According to rigid-ion Morse (force field), Ca2TiSiO6 [P4/mmm] has a volume of 10 Å³/atom. Experimentally, Ca2TiSiO6 (Fm-3m) has a volume of 10.17 Å³/atom (diffraction). According to RPBE+D3, rock-salt rubidium fluoride ((110) plane strained biaxially by -3%, remaining dimensions unchanged) has a calculated smallest direct gap of 5.763 eV. Experimentally, unstrained RbF (Fm-3m) has a band gap of 10.4 eV. According to HSE06@PBE, orthorhombic ZrGe₂SiO₈ [Cmmm] (+1.6% biaxial strain parallel to (001)) has a calculated band gap of 4.0 eV. At the MACE-MPA-0 (machine-learned potential) level, rhombohedral BiRuO₃ [R3c] (+2% biaxial strain parallel to (0001)) shows an energy relative to the unstrained cell of 6.777 meV/atom and a mean in-plane stress, positive in tension of 4.260 GPa. According to LAK, trigonal CdSiNSb [P3m1] (under 1.5 GPa pressure) has a volume of 22 Å³/atom. According to GGA-PBEsol, monoclinic W₃Ag [P2/m] has a density of states within about 0.2 eV of the Fermi level of 0.722 states/eV per atom. At the SevenNet-0 (machine-learned potential) level, monoclinic WZr₃Si₂Ge₂ [Pm] shows a bulk modulus of 155 GPa. At the HSE06@PBE level, a nanosheet of ordered Mg₀.₅Cd₀.₅Cl₂ (strained -0.75% along both in-plane axes) shows an electron affinity of 3.1 eV. At the PET-OMat-S (machine-learned potential) level, a sheet of Ti2Te3S (+1.5% biaxial strain in its plane) shows an energy relative to the unstrained cell of 3.784 meV/atom and a mean in-plane stress, positive in tension of 1.042 N/m. According to GGA-PBE, Ti2SiGe [P2/m] (remark: without LO-TO splitting) has a top optical phonon of 339 cm-1. At the GGA-PBE level, tetragonal Cs₂SnZnBr₆ [I4/m] shows an energy of formation of -1.3 eV/atom. According to r²SCAN+rVV10, hexagonal ZrMoSe₄ [P6̄m2] has a volume of 23 Å³/atom. At the EAM (force field) level, gamma-titanium aluminide (under 6 GPa pressure) (remark: without LO-TO splitting) shows a top optical phonon of 451 cm-1. At the GGA-PBE level, tetragonal Fe₅Co₄Pd [P4/mmm] (-1% biaxial strain parallel to (001)) shows a net moment of 2.1 μB/atom. According to GGA-PBE, orthorhombic LuSc₆AlN₈ [Pmm2] has a volume of 11 Å³/atom. According to vdW-DF-cx, trigonal In₂AlP₃ [P3̄m1] has a volume of 20 Å³/atom. According to HSE06@PBE, trigonal lanthanum lutetium oxide [P3m1] ((0001) plane strained biaxially by +2%, remaining dimensions unchanged) has a calculated smallest direct gap of 5.985 eV. In the lab, unstrained LaLuO3 (perovskite, Pnma) shows an optical gap of 5.6 eV. At the GGA-PBE level, Au7In3Sn2Bi3 [P3m1] shows an energy of formation of -0.1 eV/atom. According to EAM (force field), orthorhombic Fe₅Co₂ [Fmmm] has a shear modulus (Hill average) of 72.99 GPa, a Young's modulus (Hill average) of 192.8 GPa, a Poisson's ratio (Hill average) of 0.321, a longitudinal speed of sound in a polycrystal of 5.818 km/s, a transverse speed of sound in a polycrystal of 2.987 km/s and an elastic Debye temperature of 441.1 K. According to GGA-PBEsol, wurtzite CdS [P63mc] has a volume of 25 Å³/atom. Experiment gives it a volume of 25.12 Å³/atom (diffraction). According to LDA, a nanosheet of MoReS₄ has a work function of 4.7 eV. At the GFN1-xTB (tight binding) level, monoclinic ordered Sn₀.₂₅Ge₀.₁₂₅Si₀.₆₂₅ [Cm] shows a shear modulus (Hill average) of 30.50 GPa, a Young's modulus (Hill average) of 80.00 GPa, a Poisson's ratio (Hill average) of 0.311, a Vickers hardness (empirical estimate) of 4.606 GPa, a longitudinal speed of sound in a polycrystal of 5.379 km/s and a transverse speed of sound in a polycrystal of 2.815 km/s. At the GGA-PBE level, rhombohedral Li₂HgSi₂O₆ [R3̄] shows a density of 4.130 g/cm³, a mean distance to the nearest neighbour of 1.726 Å, a lattice constant a of 5.345 Å and a mean distance from the Hg site to its 6 nearest neighbours of 2.419 Å. At the GGA-PBE level, a nanosheet of BiScSeTe₂ (uniaxial ε = +2.4% along the shortest lattice translation) shows a calculated smallest direct gap of 0.827 eV.